w-BN, +1.6% biaxial (10-10) strain at constant perpendicular cell length
functional: DFT (PBEsol)
lowest optical phonon at the zone centre (negative if imaginary): 464.2 cm⁻¹
mean electronic relative permittivity: 4.682
measured: unstrained BN (phase not stated): electronic permittivity = 4.5 (optical dielectric constant)

WMoN2Br2 (space group P-6m2), P = 5 GPa
functional: PBE+D3(BJ)
lattice constant a: 3.001 Å
lattice constant c: 10.68 Å
density: 9.326 g/cm³
mean distance to the nearest neighbour: 2.341 Å

LiBiHf2O6 (space group Fm-3m)
functional: HSE06@PBE
computed band gap: 2.46 eV

rosiaite-type NiSb2O6
functional: DFT (PBEsol)
mean electron effective mass: 0.26 m_e

ZrSiC2 (space group P6_3mc), +3% biaxial (0001) strain at constant perpendicular cell length
functional: DFT (PBE)
computed band gap: 0.96 eV

Cu2AlGaO4 (space group P-31m)
functional: DFT (PBEsol)
remark: doubtful
hole mass (harmonic mean over directions): 4.037 m_e

TaZr2C3 (space group P-6m2)
functional: DFT (PBE)
density of states within about 0.4 eV of the Fermi level: 0.249 states/eV per atom

1T-TaSe2 (space group P-3m1), P = 2 GPa
functional: PBE+D3(BJ)
volume: 20.2 Å³/atom
measured: TaSe2 (P63/mmc) at ambient pressure: volume = 21.75 Å³/atom (diffraction)

MoSSe, sheet
functional: PBE+rVV10L
remark: doubtful
ionization energy: 5.30 eV

BiInSb4Te9, atomically thin sheet, biaxially strained in plane by +0.8%
functional: PET-MAD-S 1.6 (machine-learned potential)
energy relative to the unstrained cell: 0.882 meV/atom
mean in-plane stress, positive in tension: 0.548 N/m

Ti2MnCo (space group P4/mmm)
functional: RPBE
density of states within about 0.2 eV of the Fermi level: 0.512 states/eV per atom
mean Fermi velocity: 2.422 10⁵ m/s

AlGa2P2As (space group Imm2)
functional: GFN1-xTB (tight binding)
remark: without LO-TO splitting
highest zone-center phonon frequency: 393 cm-1

TaPb2CGe2 (space group P3m1), P = 0.5 GPa
functional: DFT (PBEsol)
density of states within about 0.2 eV of the Fermi level: 0.465 states/eV per atom

FeVO4-II, shear strain of +0.75% between the [001] and [010] directions
functional: AM05+U
remark: not the ground state
largest spin moment on one atom: 4.274 μB
measured: unstrained FeVO4 (P-1): ordered moment = 4.51 μB (for Fe, the largest of three sites, along the ellipse's major axis, at 2 K, by neutron diffraction)

Fe3Co2Pt7 (space group P-4m2)
functional: r2SCAN meta-GGA
remark: doubtful: it includes the strain energy of another functional's geometry
formation energy: -0.28 eV/atom

zinc-blende SiGe (space group F-43m)
functional: DFT (PBE)
remark: without LO-TO splitting
highest zone-center phonon frequency: 399 cm-1
measured: Si0.5Ge0.5 (diamond-type random alloy, Fd-3m): highest zone-centre phonon = 490 cm⁻¹ (film, 300 K, Raman scattering)

Ta3Nb3Ga4 (space group Amm2)
functional: DFT (PBEsol)
density of states within about 0.2 eV of the Fermi level: 0.366 states/eV per atom

fcc Cu
functional: DFT (PBEsol)
remark: doubtful
shear modulus (Hill average): 62.32 GPa
Young's modulus (Hill average): 167.2 GPa
elastic constant C11: 218.2 GPa
elastic constant C12: 154.8 GPa
elastic constant C44: 97.67 GPa
Poisson's ratio (Hill average): 0.342
measured: shear modulus = 46.4 GPa (polycrystal, 293 K, annealed electrolytic copper), Young's modulus = 125 GPa (annealed), C11 = 168.4 GPa (single crystal, 300 K), C12 = 122 GPa (cubic, 298 K), C44 = 75.4 GPa (cubic, single crystal, 298 K), Poisson's ratio = 0.36 (298 K)

HfZrO4 (space group Pc), biaxial ε∥ = +2%, (100) plane
functional: HSE06@PBE
computed band gap: 5.67 eV

K2Li2AsBr (space group R3m), at 2 GPa
functional: PBE+D4
computed band gap: 0.38 eV

Fe2CoPt2Ir3 (space group Pmm2), biaxial ε∥ = -3%, (010) plane
functional: DFT (PBEsol)
lattice constant a: 3.599 Å
lattice constant b: 3.917 Å
lattice constant c: 7.299 Å
density: 18.36 g/cm³
mean distance to the nearest neighbour: 2.534 Å
shortest distance from Fe to its first shell of neighbours: 2.514 Å

Zr2S3Se, atomically thin sheet, using the Sn2S3Se cell parameters
functional: r2SCAN+rVV10
electron affinity: 5.28 eV

BaFCl (space group F-43m)
functional: HSE06@PBE
computed smallest direct gap: 7.981 eV

GaAl2Sb3 (space group Imm2)
functional: DFT (PBE)
computed band gap: 0.69 eV

RbBr (space group Pm-3m), +1% biaxial strain in the (001) plane
functional: DFT-LDA
static dielectric constant: 7.1
measured: unstrained RbBr (NaCl structure, Fm-3m): static permittivity = 4.87 (300 K, 500 Hz to 20 MHz)

HfZrSe2Te2, atomically thin sheet, biaxially strained in plane by +1.5%
functional: DFT (PBE)
energy relative to the unstrained cell: 3.866 meV/atom
mean in-plane stress, positive in tension: 0.936 N/m

Pd6Ge2Si (space group P-6), +1.5% biaxial strain in the (0001) plane
functional: r2SCAN meta-GGA
volume: 14.9 Å³/atom

K3Sb (space group Fm-3m), P = 2 GPa
functional: PBE+D3
lowest optical phonon at the zone centre (negative if imaginary): 78.98 cm⁻¹

Hf3Ti3AuAl2 (space group Amm2)
functional: DFT (PBE)
computed band gap: 0.00 eV

Ba3ZrNb2O9 (space group P4/mmm)
functional: MACE-MPA-0 (machine-learned potential)
lowest optical phonon at the zone centre (negative if imaginary): 60.11 cm⁻¹

Ni4TiSiO8 (space group F-43m), uniaxial strain ε = +1.6% along [001]
functional: SevenNet-l3i5 (machine-learned potential)
energy relative to the unstrained cell: 1.351 meV/atom
uniaxial stress, positive in tension: 2.659 GPa

SrPd2As2 (space group I4/mmm), P = 4 GPa
functional: PET-MAD-S 1.6 (machine-learned potential)
volume: 19.0 Å³/atom